Crystal	Space group	Method	Remark	Result	observed
ZrH<sub>3</sub>	Fm-3m	PBE	-	mass per unit volume 5.52 g/cc; cohesive energy E<sub>c</sub> 3.50 eV/atom; density of states at the Fermi energy 0.41 per eV per atom	-
Pt<sub>2</sub>Lu	Fd-3m	r2SCAN	-	mass per unit volume 17.28 g/cc; energy relative to competing phases 71 meV per atom; cohesive energy E<sub>c</sub> 6.37 eV/atom; density of states at the Fermi energy 0.64 per eV per atom	-
Li3CuO2(O2)	Cmcm	PBE	-	volume 9.3 Å^3/atom	-
AgLu<sub>17</sub>Sr<sub>6</sub>O<sub>32</sub>	Pm	HSE06	-	volume 13.8 Å^3/atom	-
SnCsH<sub>3</sub>	R3m	r2SCAN	-	formation energy per atom -0.12 eV/atom	-
Ba2ThHfO6	I4/m	r2SCAN	-	theoretical band gap 4.72 eV	-
Fe<sub>2</sub>BaRbO<sub>3</sub>N	P-1	r2SCAN	-	volume 16.6 Å^3/atom	-
Sr2FeMoO6	Fm-3m	PBE	-	formation energy per atom -2.29 eV/atom	-
FeAl	P4/mmm	r2SCAN	-	μ<sub>0M</sub> 0.00 T; magnitude of the spin polarisation of the Fermi-level density of states 0.0 %; min(E<sub>non</sub>-FM) − E<sub>FM</sub> -179 meV per magnetic atom	-
YbCeCsF<sub>6</sub>	F-43m	r²SCAN+U	-	total magnetic moment per atom 0.11 μB/atom	-
BaSiSe<sub>3</sub>	C2/m	r²SCAN+rVV10	-	volume 30.1 Å^3/atom	-
antifluorite Li<sub>2</sub>S	-	r2SCAN	-	K<sub>0</sub> 42 GPa	bulk modulus 52 GPa
Ca<sub>5</sub>P<sub>3</sub>H	P6<sub>3</sub>/mcm	r2SCAN	-	total magnetic moment per atom 0.00 μB/atom	-
SiHF<sub>3</sub>	P2<sub>1</sub>/c	r²SCAN+D4	-	mass per unit volume 2.01 g/cc; energy relative to competing phases -3 meV per atom	-
MgB2C2	P-3m1	HSE06	-	theoretical lowest direct bandgap 3.94 eV; mass per unit volume 3.18 g/cc; energy relative to competing phases 180 meV per atom	-
ordered Na<sub>2.5</sub>Li<sub>0.5</sub>Bi	R3m	r²SCAN+rVV10	-	total magnetic moment per atom 0.00 μB/atom	-
Eu(PF6)F	R3	r²SCAN+U, with Eu²⁺ and U = 5 eV	-	r2SCAN+U energy of the lowest unoccupied 4f state 14.0 eV; uppermost filled 4f level position calculated with r2SCAN + Hubbard U 2.9 eV	-
Pt<sub>3</sub>Mn<sub>2</sub>O<sub>8</sub>	R-3m	r²SCAN+U	-	maximum on-site magnetic moment 3.92 μB; μ<sub>0M</sub> 0.00 T; min(E<sub>non</sub>-FM) − E<sub>FM</sub> -22 meV per magnetic atom	-
ZnCrSbTe	P3m1	r2SCAN	the magnetic order is undecided	total magnetic moment per atom 0.79 μB/atom	-
Mn<sub>4</sub>Ac<sub>6</sub>P<sub>4</sub>O<sub>7</sub>	P-4m2	r2SCAN	-	formation energy per atom -2.51 eV/atom	-
Rh<sub>2</sub>CaO<sub>4</sub>	Pnma	r2SCAN	-	volume 10.8 Å^3/atom	volume 10.48 Å³/atom (diffraction)
K<sub>3</sub>CoO<sub>4</sub>	Pmmm	r²SCAN+U	the magnetic order is undecided	total magnetic moment per atom 0.50 μB/atom	-
NiCaCs<sub>2</sub>Cl<sub>6</sub>	P-6m2	r2SCAN	-	volume 30.0 Å^3/atom	-
Co<sub>3</sub>SrO<sub>5</sub>	Cmcm	r2SCAN	-	volume 10.2 Å^3/atom	-